DFT results

| crystal | space group | case | measured | method | result |
|---|---|---|---|---|---|
| CuSiY | P6_3/mmc, no. 194 | neutral Y(i), 24-atom cell, from the pure elements | - | PET-OMAD-S (machine-learned potential) | formation energy E_f 2.88 eV |
| β-MgMoO4 | - | - | optical gap 4.97 eV (the energy at which the edge's Urbach tails converge, from 100 to 500 K, by optical absorption, on a single crystal) | r2SCAN0 | calculated largest gap near EF 6.461 eV; calculated HOMO-LUMO energy gap ΔEHL 6.461 eV |
| NiPdSn | - | film, in (010) orientation,, about 9 Å thick (on the ordered crystal's own axes), with Au for the outermost Pd | - | r2SCAN | N(E) within ~0.2 eV of EF 0.445 states/eV per atom |
| CaCu3Se3 | R-3, no. 148 | Mg(Ca), 1 in 4 | - | PBEsol | substitution energy 1.79 eV |